| compound | space group | system | theory | remark | result | measured |
|---|---|---|---|---|---|---|
| Cu2KNaS8Y4 | Amm2, No. 38 | - | PBE0+D3(BJ) | doubtful: it includes the strain energy of another functional's geometry | energy relative to the composition-weighted average of KY2CuS4 and NaY2CuS4 in their Cmcm forms 2.176 meV per atom | - |
| 3R-MoSe2 | R3m | sheet, 1 layer | HSE06@PBE | - | valence band maximum below the vacuum level 5.4 eV | - |
| Al (aluminum) | - | - | AM05 | - | electronic density of states near the Fermi level (within about 0.4 eV) 0.408 states/eV per atom | - |
| AlInO18P6 | P1, No. 1 | - | GGA-PBE | doubtful | mh* (harmonic average over directions) 3.007 m0 | - |
| Ru2Rh4CoPtAl8 | I4mm | - | r²SCAN | - | electronic density of states near the Fermi level (within about 0.4 eV) 0.237 states/eV per atom; DOS spin polarization near EF 4.46 %; maximum local spin moment 1.150 Bohr magnetons | - |
| beta-beryllium oxide | - | - | RPBE+D3 | - | calculated Eg^dir 7.365 eV | BeO (P63mc): band gap = 10.6 eV |
| quartz-type germanium dioxide | - | - | GGA-PBEsol | doubtful: it includes the strain energy of another functional's geometry | formation energy from the elements -1.6 eV/atom | formation enthalpy = -131.7 kcal/mol (quartz type) |
| In2SeS | R3m | - | r2SCAN+D4 | - | mh* (harmonic average over directions) 0.292 m0 | - |
| FeNiB2 | Amm2 | (010) surface, 8.6 Å film | GGA-PBEsol | - | E_surf 3.3 J/m² | - |
| AlNaSi | - | thin (100)-oriented layer, about 8 Å thick, with tin in place of the outermost aluminum | GGA-PBEsol | - | electronic density of states near the Fermi level (within about 0.2 eV) 0.158 states/eV per atom | - |
| alpha-O4Sr2V | - | (0 0 1) face, 19.2 Å slab | r²SCAN | doubtful: it includes the strain energy of another functional's geometry | E_surf 0.7 J/m² | - |
| Cl4MgZn | C2/m, No. 12 | Bi_{Mg} center, biaxial strain: +1.6%, strain plane: (100) ({0001} in the hexagonal basis), doping level: 1 in 6 | HSE | - | calculated largest energy gap near the Fermi level 3.209 eV; calculated energy separation between the highest filled and lowest empty states 1.744 eV; total spin magnetic moment of the cell 1 Bohr magnetons; maximum local spin moment 0.307 Bohr magnetons | - |
| Pt (platinum) | - | - | r²SCAN | - | a-axis lattice constant 3.940 angstrom | a = 3.92 Å (fcc) |
| MnP-type PdGe | Pnma | - | GGA-PBE | - | electronic density of states near the Fermi level (within about 0.2 eV) 0.289 states/eV per atom | - |
| anatase-type ZrO2 | I41/amd | - | GGA-PBE | - | a-axis lattice constant 4.027 angstrom; unit cell dimension c 10.76 angstrom | - |
| Mo2N6WZr3 | P1, No. 1 | neutral Mo_{Zr} center (site 2 of 3), periodic cell with 36 atoms | r²SCAN | - | electronic density of states near the Fermi level (within about 0.4 eV) 0.295 states/eV per atom | - |
| NiSe (nickel selenide) | P4/nmm, No. 129 | - | PBE+D3(BJ) | - | volume per atom 17 Å³/atom | NiSe (P63/mmc): volume = 15.51 Å³/atom (diffraction) |
| TiNiGe2 | Pmn21 | (100) surface, 3.9 Å film | PET-OMat-S (machine-learned potential) | - | E_surf 1.0 J/m² | - |
| MoNbReS6 | Cm, No. 8 | 2D slab, 2 monolayers | PBE0 | doubtful | valence band maximum below the vacuum level 6.1 eV | - |
| C2HfTi | P4/mmm, No. 123 | substitutional vanadium on the Ti site, 1 in every 8 substituted | GGA-PBEsol | - | electronic density of states near the Fermi level (within about 0.4 eV) 0.190 states/eV per atom | - |
| Ta2VC3 | Immm | - | PET-OMat-S (machine-learned potential) | - | bulk elastic modulus 295 GPa | - |
| tistarite (titanium(III) oxide) | - | (0001) face, 7.0 Å slab | r²SCAN | - | work function φ 3.3 eV | Ti2O3 (R-3c): work function = 3.9 eV (single crystal, (10-12) face, UHV cleaved) |
| Ge3O8Sn | C222, No. 21 | - | GGA-PBEsol | - | total (electronic + ionic) dielectric constant 12 | - |
| MgZnO2 | P-4m2 | neutral Zn vacancy, 32-atom cell | GGA-PBE | - | total spin magnetic moment of the cell 2 Bohr magnetons; maximum local spin moment 0.182 Bohr magnetons | - |